DFT results

Compound & Symmetry & System & expt. & Functional & Remark & Result \\
\hline
silver indium diselenide & P3m1, No. 156 & - & AgInSe2 (I-42d): highest zone-centre phonon 219 cm⁻¹ (single crystal, polarised far-infrared reflectivity at room temperature) & PET-OMat-S (machine-learned potential) & without LO-TO splitting & ω$_{max}$(Γ) 203 cm⁻¹ \\
CsRbAuP & Amm2 & Ge substituting for P (6-fold site), 1 in 8 & - & r2SCAN & - & net magnetic moment of the simulation cell (spin only) 1 μB; largest single-site spin moment (m$_{max}$) 0.243 μB \\